Formula & Space group & measured & Functional & Result \\
\hline
lanthanum thorium oxide (La₂ThO₅) & No. 166 & - & r2SCAN & calculated minimum direct band gap 4.57 eV \\
FrSbO3 & R-3 & - & HSE06+D3 & calculated minimum direct band gap 4.53 eV; ρ_calc 6.34 g cm⁻³ \\
barium strontium copper oxide (BaSrCu₄O₄) & No. 119 & - & HSE06 & calculated minimum direct band gap 2.94 eV \\
sodium mercury chloride (NaHgCl₃) & No. 62 & - & HSE06+D3 & calculated minimum direct band gap 4.08 eV; ρ_calc 4.39 g cm⁻³; E_hull (compound itself excluded from the hull) 33 meV atom⁻¹ \\
Bi2MgO6 & P42/mnm & optical gap = 1.8 eV (at an unstated temperature, on a degenerate n-type polycrystal) & HSE06 & calculated minimum direct band gap 1.04 eV \\
ottemannite S₃Sn₂ & No. 62 & - & HSE06 & calculated minimum direct band gap 1.32 eV \\
AlCuSe₄Si & No. 82 & AlCuSe4Si (tetragonal): density = 4.23 g/cm³ & HSE06+D3 & calculated minimum direct band gap 2.36 eV; ρ_calc 4.78 g cm⁻³; E_hull (compound itself excluded from the hull) 19 meV atom⁻¹ \\
BiCl₂I & No. 2 & - & HSE06 & calculated minimum direct band gap 3.60 eV \\
sodium zinc sulfide (Na₆ZnS₄) & No. 186 & band gap = 3.47 eV (diffuse reflectance) & r2SCAN & calculated minimum direct band gap 2.75 eV \\
AgBaFSe & No. 67 & - & HSE06 & calculated minimum direct band gap 3.01 eV \\
C₃Li₂O₉Zn₂ & No. 5 & - & r2SCAN & calculated minimum direct band gap 5.31 eV \\
lithium zinc aluminum fluoride (LiZnAlF₆) & No. 113 & - & HSE06 & calculated minimum direct band gap 7.91 eV \\
NaRa3SbO6 & R-3c & - & r2SCAN & calculated minimum direct band gap 3.21 eV \\
Nb₃Ru₂CuSn₃ intermetallic & No. 44 & - & HSE06 & calculated minimum direct band gap 0.98 eV \\
potassium thallium uranium oxide (KTl₃UO₅) & No. 8 & - & HSE06 & calculated minimum direct band gap 3.02 eV \\
GeI₂La₂ & No. 166 & - & HSE06 & calculated minimum direct band gap 0.76 eV \\